* KLiF2 (C2/m): PET-MAD-S 1.6 (machine-learned potential) atomic volume 14.2 Å³ per atom
* PtSnTiS6 (No. 156): r2SCAN+D3(BJ) atomic volume 20.4 Å³ per atom
* K2MoBr6 (R-3): rVV10 atomic volume 30.6 Å³ per atom
* Ba2Zn2SiIn (P-6m2): DFT (LDA) atomic volume 27.5 Å³ per atom
* AcSBr (No. 129), +2.4% uniaxial strain along [001]: DFT (r2SCAN) atomic volume 32.6 Å³ per atom
* chalcopyrite ZnSnP2 (I-42d), -1.5% uniaxial strain along [110]: PET-OMat-S (machine-learned potential) atomic volume 23.0 Å³ per atom
* Rh3Ta (No. 194): DFT (r2SCAN) atomic volume 14.4 Å³ per atom [experimental value: Rh3Ta (Pm-3m): volume = 14.38 Å³/atom (diffraction)]
* Mg4Sr4Si3Ge (No. 6): PET-OMAD-S (machine-learned potential) atomic volume 24.8 Å³ per atom
* Cu3Sn (I4/mmm): MACE-MPA-0 (machine-learned potential) atomic volume 14.4 Å³ per atom [experimental value: Cu3Sn (Cmcm): volume = 14.27 Å³/atom (293 K, diffraction)]
* NiFe2Mn (No. 166): MACE-MPA-0 (machine-learned potential) atomic volume 11.2 Å³ per atom
* InGa2AlSb4 (R3m): SevenNet-0 (machine-learned potential) atomic volume 31.7 Å³ per atom
* SnHgAu2SeTe3 (No. 8): DFT (r2SCAN) (remark: doubtful: this method may have relaxed the cell to another structure than the given one) atomic volume 31.6 Å³ per atom
* BCl3 (No. 176), at 4 GPa: PBEsol+D3 atomic volume 19.4 Å³ per atom [experimental value: BCl3 (P63/m) at ambient pressure: volume = 26.21 Å³/atom (diffraction)]
* Ca2NBr (No. 166): PET-OMat-S+D3(BJ) (machine-learned potential) atomic volume 19.9 Å³ per atom
* In3Zr (No. 139), +2.4% biaxial strain in the (001) plane: r2SCAN+D3(BJ)-ATM atomic volume 22.8 Å³ per atom
* Pt2Ge2TeS (P21): r2SCAN+SOC atomic volume 19.1 Å³ per atom